Computed values

compound; space group; case; theory; remark; result; experiment
Li3PSSe3; Cm; -; DFT (PBEsol); -; average electron effective mass 1.19 m₀; -
SrMgAl3; I-4m2; -; r2SCAN+SOC; -; DOS within ~0.2 eV of E_F 0.248 states/eV per atom; -
Na2AgCuTe2; P-6m2; -; DFT (PBEsol); -; "C33 23.99 GPa; C44 9.72 GPa; Hill-averaged Poisson ratio 0.294; polycrystalline longitudinal sound velocity 3.193 km/s; shear sound speed (polycrystalline) 1.726 km/s; Debye temperature derived from elastic moduli 196.9 K"; -
Hg2BeTe3; P-3m1; -; BEEF-vdW; -; atomic volume 26.7 Å^3/atom; -
MnOs4Co2Pd; I4/mmm; -; r2SCAN meta-GGA; doubtful: it relaxed to a cell whose proportions differ from the given one's by over 8%; atomic volume 13.4 Å^3/atom; -
BaDyO6I; P312; -; r2SCAN+SOC; -; "max. atomic spin moment m_s 4.802 μ_B; maximum absolute local orbital moment 1.412 μ_B"; -
Ca3LaSe4; Cmmm; -; DFT (PBEsol); -; DOS within ~0.2 eV of E_F 0.260 states/eV per atom; -
ZrNbCN; Pmma; under biaxial strain of -0.5% in the (001) plane; r2SCAN meta-GGA; -; calculated energy band gap 0.00 eV; -
Na2ScRuO6; I4/mmm; -; rev-vdW-DF2; -; DOS within ~0.4 eV of E_F 0.388 states/eV per atom; -
RbCrSnSe4; P1; P1 order with 56% unlike pairs; PBE0; -; calculated energy band gap 1.85 eV; -
C10H8ClNO2S; P-1; -; r2SCAN meta-GGA; doubtful; average electron effective mass 3.94 m₀; -
Y2NBi; P4/nmm; -; r2SCAN meta-GGA; -; formation energy per atom -1.55 eV/atom; -
K2TlPO4; Imm2; -; HLE17; -; calculated min. direct gap 4.906 eV; -
wurtzite CdSe; P63mc; -; DFT-LDA; -; atomic volume 27.0 Å^3/atom; volume = 28.05 Å³/atom (diffraction)
BaBiSe2F; P4/nmm; -; SevenNet-0 (machine-learned potential); -; minimum optical phonon frequency ω_min at the Γ point (imaginary modes negative) -35.41 cm⁻¹; -
Hf4NbS8Te2; P3m1; -; r2SCAN+rVV10; -; bulk modulus B_0 37 GPa; -
AgCuPdSn; Pmmm; -; HSE06 hybrid DFT; -; calculated energy band gap 0.00 eV; -
ZnSe (zinc monoselenide); P42/mnm; -; DFT-LDA; -; hole effective mass (harmonic mean over directions) 0.328 m₀; ZnSe (zincblende, F-43m): hole mass = 0.6 m_e (300 K)
Cl (elemental chlorine); Cmce; under 3 GPa; rev-vdW-DF2; -; minimum optical phonon frequency ω_min at the Γ point (imaginary modes negative) 55.44 cm⁻¹; -
BeAu2F4; I-42m; -; DFT (PBEsol); -; atomic volume 14.2 Å^3/atom; -
Fe7Pd; I4/mmm; same cell size and shape as Fe7Ni; HSE12s; -; calculated energy band gap 0.00 eV; -
NbCuCo; P63/mmc; -; r2SCAN meta-GGA; -; formation energy per atom 0.04 eV/atom; -
Hf3Zn5; Pmmm; -; SevenNet-l3i5 (machine-learned potential); -; minimum optical phonon frequency ω_min at the Γ point (imaginary modes negative) 58.00 cm⁻¹; -
beta-TeO2; Pbca; at 2 GPa; PET-OMat-S+D3(BJ) (machine-learned potential); -; atomic volume 14.6 Å^3/atom; TeO2 (Pbca) at ambient pressure: volume = 15.36 Å³/atom (diffraction)
WCrSe6; P4/nmm; -; DFT (PBEsol); -; atomic volume 30.8 Å^3/atom; -
Li2HgSiSSe3; P1; ordering with P1 symmetry, 67% of pairs unlike; HSE06 hybrid DFT; -; calculated energy band gap 3.01 eV; -
Pb4Te2SSe; Cm; -; HSE06 hybrid DFT; doubtful: it includes the strain energy of another functional's geometry; formation energy per atom -0.41 eV/atom; -
TiSn3S7Se; R3m; uniaxially strained by +2% along [0001]; WC; -; average electron effective mass 0.63 m₀; -
CrAu2; Pnma; -; vdW-DF; "not the ground state; doubtful: it includes the strain energy of another functional's geometry"; formation energy per atom 0.19 eV/atom; -
CuAg3Zn2Si2S8; P1; -; B1WC; -; calculated min. direct gap 2.427 eV; -
BaOsN3; Pmc21; -; HSE06 hybrid DFT; doubtful: it includes the strain energy of another functional's geometry; formation energy per atom -0.11 eV/atom; -
Zr2Au2C; R-3m; -; MACE-MPA-0 (machine-learned potential); -; atomic volume 17.7 Å^3/atom; -